At the HSEsol level, Cs3Cu2I5 (#62) shows a calculated electronic band gap of 3.8 eV. Measurements on it find an optical gap of 4.25 eV (as the lowest-energy peak, at 10 K, by photoluminescence excitation spectroscopy, on a single crystal).

At the DFT (r2SCAN) level, thiospinel CuV2S4 shows a calculated electronic band gap of 0.0 eV. In the lab, it shows a band gap of 0 eV (spinel, a metal, no gap).

According to vdW-DF-cx, Na2IrO3 (C2/m) has a calculated electronic band gap of 0.0 eV. As measured, it has an optical gap of 0.34 eV (onset of Mott gap, approximate).

According to G₀W₀@HSE06, orthorhombic palladium diselenide (on the r2SCAN structure) has a calculated electronic band gap of 1.2 eV. As measured, it has a band gap of 0.49 eV (layered pentagonal, 300 K, photoconductor spectral response).

According to CAM-B3LYP, Ba3GeS5 (Pnma) (on the r2SCAN+rVV10 structure) has a calculated electronic band gap of 6.0 eV. In experiments on Ba3GeS5 (Pnma), the band gap is 3.0 eV (orthorhombic, single crystal).

At the r2SCANh level, LiBO2 (P21/c) shows a calculated electronic band gap of 7.2 eV. Experimentally, it has an optical gap of 7.56 eV (vacuum-UV transmission cutoff).

At the CAM-B3LYP level, Pr3Ga3Ge2O10S3 (P-62c) (on the r2SCAN structure) (remark: 4f levels left out) shows a calculated electronic band gap of 7.5 eV.

At the r2SCAN0 level, tetradymite-type Sb2Te2Se (R-3m) shows a calculated electronic band gap of 1.2 eV. In experiments on it, the band gap is 0.34 eV (296 K, optical transmission).

At the revPBE level, orthorhombic GeS2 (Fdd2) (remark: it relaxed far from the starting structure) shows a calculated electronic band gap of 2.1 eV. When GeS2 (amorphous) is measured, the optical gap is 3.07 eV (298 K, Tauc gap).

At the r2SCAN+D4 level, KZn4(BO3)3 (#13) shows a calculated electronic band gap of 3.4 eV.

According to B3LYP, Tl2CeP2S7 (#14) (on the r2SCAN+rVV10 structure) has a calculated electronic band gap of 3.5 eV.

According to BLYP, zircon-type gadolinium vanadate has a calculated electronic band gap of 2.9 eV.